Calculated properties

SG4 run on AlHf2Si2 (space group Immm), biaxial ε∥ = -0.8%, (010) plane finished: volume = 16.3 Å³/atom
PBEsol+D3(BJ) run on luzonite-type InGa3P4 (space group P-43m) (remark: doubtful: it includes the strain energy of another functional's geometry) finished: energy of mixing from InP and GaP in the F-43m structure = 14.72 meV/atom
GGA-PBEsol run on Cs4RbCuO2S (space group P4/mmm) (remark: doubtful) finished: hole mass (harmonic mean over directions) = 2.117 m_e
rigid-ion Morse (force field) run on ordered Sr0.5Ca0.5ZrO3 (space group Imm2) (remark: without LO-TO splitting) finished: highest zone-center phonon = 928 cm-1
HSE run on cubic aluminium nitride (space group F-43m), biaxial ε∥ = -1%, (001) plane finished: theoretical band gap = 4.57 eV [measured: unstrained AlN (zincblende, F-43m): band gap 5.4 eV (indirect)]
HSE12s run on Pd3CaB (space group P4mm) (remark: without LO-TO splitting) finished: highest zone-center phonon = 463 cm-1
DFT-LDA run on LiMgPdSn-type CoFeCrGe finished: magnetic moment = 0.75 μB/atom [measured: saturation moment per atom 0.7625 μB (polycrystal, 1.8 K, VSM)]
MS2 run on InPdO2 (space group P63/mmc) (remark: doubtful: it includes the strain energy of another functional's geometry) finished: formation energy = -1.00 eV/atom
HSE run on Si6GeCSn4 (space group C2), -1.2% biaxial strain in the (001) plane finished: volume = 22.2 Å³/atom
GGA-PBEsol run on HfZr2Pd (space group P4/mmm) finished: elastic constant C13 = 111.7 GPa, elastic constant C33 = 139.8 GPa, elastic constant C44 = 76.81 GPa, Drude plasma energy (mean over directions) = 4.218 eV, Drude plasma energy (in the basal plane) = 4.388 eV, resistivity times mean free path, ρλ (mean over directions) = 11.82 10⁻¹⁶ Ω m²
optPBE-vdW run on ordered CdS0.5Se0.25Te0.25 (space group C2/m) finished: density of states within about 0.2 eV of the Fermi level = 0.185 states/eV per atom
SG4 run on SnLa3C (space group I4mm) finished: theoretical band gap = 0.00 eV
r²SCAN run on Be2SnSiAs4 (space group I-4) (remark: without LO-TO splitting) finished: highest zone-center phonon = 547 cm-1
MACE-MPA-0 (machine-learned potential) run on Sc3C2 (space group P-3m1), pressure: 15 GPa (remark: doubtful: it relaxed to a cell whose proportions differ from the given one's by over 8%) finished: volume = 13.9 Å³/atom
HSEsol run on Mn3V6Ti2Hf (space group Immm) finished: theoretical band gap = 0.00 eV
AM05 run on fluorite-type In2Au, [111] axis strained uniaxially by -0.8% finished: density of states within about 0.2 eV of the Fermi level = 0.343 states/eV per atom, mean Fermi velocity = 11.88 10⁵ m/s, energy relative to the unstrained cell = 0.261 meV/atom, uniaxial stress, positive in tension = -0.497 GPa